First-principles data

Q: What does LDA give for MgCN$_2$ (magnesium carbodiimide) in R$\bar{3}$m (at 12 gigapascals)?
A: The V/N is 10 Å³/atom.

Q: What does PBEsol give for NaAlSe$_2$ in I4/mcm?
A: The V/N is 22 Å³/atom.
Experiment gives NaAlSe2 (C2/c) a volume of 24.88 Å³/atom (diffraction).

Task: estimate the SevenNet-l3i5+D3(BJ) (machine-learned potential) result for TiGeO$_4$ in I4$_1$/a.
Answer: V/N 10 Å³/atom

Task: estimate the HSEsol result for ω-Nb in P6/mmm (+1.5% uniaxial strain along [1-100]).
Answer: V/N 18 Å³/atom
As measured, unstrained Nb (Im-3m) has a volume of 17.98 Å³/atom (diffraction).

Task: estimate the r2SCAN+D3(BJ) result for Mg$_2$GeSe$_4$ in Fd$\bar{3}$m (at 1.5 gigapascals).
Answer: V/N 22 Å³/atom

Q: What does HSEsol give for TaNb$_2$Au$_6$Al$_3$ in Cmmm?
A: The V/N is 16 Å³/atom.

Q: What does r2SCAN give for CaAl2C2 in P-3m1 (at 2 GPa)?
A: The V/N is 13 Å³/atom.

Task: estimate the LDA result for Ga$_3$AlAs$_4$ in Pm.
Answer: V/N 22 Å³/atom